At the GGA-PBEsol level, the (100) tetragonal STO surface (space group I4/mcm) (11.0-Å-thick slab) shows a theoretical lowest direct bandgap of 2.533 eV. Experiment gives bulk SrTiO3 (perovskite, I4/mcm) a band gap of 3.26 eV (single crystal, 3 K, optical absorption). According to GGA-PBEsol, a N atom occupying a C lattice site (N_C) (next to 1 Si and 3 Ti) in C2SiTi (space group R3m) (on 1 of 14 sublattice sites) has a substitution energy of -2.71 eV. At the GGA-PBEsol level, a N atom occupying a S lattice site (N_S) (site 1 of 4) in MgS4Te2Zn5 (space group P3m1) (25% N doping) (remark: doubtful: the moment doesn't fit the electron count, so bands are partly filled on this k-mesh) shows a total spin magnetic moment of the cell of 0.642 Bohr magnetons and a largest single-site spin moment (m_max) of 0.214 Bohr magnetons. According to rigid-ion Morse (force field), the (001) ordered Ge0.5Sn0.5O2 surface (space group P21/c) (10.3-Å-thick slab) has a surface energy per unit area of 1.95 J m-2. At the WC level, CTaV (space group P3m1) shows a N(E) within ~0.2 eV of EF of 0.377 states/eV per atom. According to LDA, ordered Sn0.5Ge0.5N (space group Ima2) has a theoretical energy gap of 0.73 eV. At the GGA-PBEsol level, the (001) ordered CoGe0.5Si0.5 surface (space group P21) (4.6-Å-thick slab) shows an E_vac − EF of 4.67 eV. According to r²SCAN+rVV10, the (001) NbSi6Ta2 surface (space group C222) (6.6-Å-thick slab) has an E_vac − EF of 4.27 eV. At the PW91 level, ordered Hf0.25Ti0.75Si2 (space group C222) shows a N(E) within ~0.4 eV of EF of 0.343 states/eV per atom. According to GGA-PBE, an Al atom occupying a Ge lattice site (Al_Ge) in ordered TiGe0.5Si1.5 (space group C2221) (on 1 of 4 sublattice sites) (remark: doubtful: it includes the strain energy of another functional's geometry) has a substitution energy of 0.06 eV. At the GGA-PBE level, a Zn atom occupying an In lattice site (Zn_In) in ordered Sc0.8In0.2N (space group I4/mmm) (on 1 of 5 sublattice sites) shows a lattice parameter along the a axis of 3.204 Å, a length of lattice vector c of 22.92 Å, an average bond length at the dopant site (6 nearest neighbors) of 2.295 Å and a relative change in volume per atom of -0.819 %. According to GGA-PBE, Al3As2Ga2P3 (space group Cm) has a theoretical energy gap of 1.38 eV. According to LDA, In substituting for Ni in hexagonal NiSe (space group P63/mmc) (1 in 16) (remark: doubtful) has a substitution energy of 1.02 eV. According to GGA-PBE, the (0001) surface of B6P (space group R-3m) (7.9 Å film) has a theoretical lowest direct bandgap of 1.313 eV. According to GGA-PBE, Ba4O8PbSn (space group P2/m) has an electron effective mass m* of 0.50 mₑ. At the GGA-PBE level, a Cd atom occupying an Al lattice site (Cd_Al) in AlAsInSb (space group Pmm2) (25% Cd doping) shows a lattice parameter along the a axis of 4.396 Å, a cell parameter along the b axis of 4.414 Å, a length of lattice vector c of 6.248 Å, an average bond length at the dopant site (4 nearest neighbors) of 2.717 Å and a relative change in volume per atom of 2.193 %.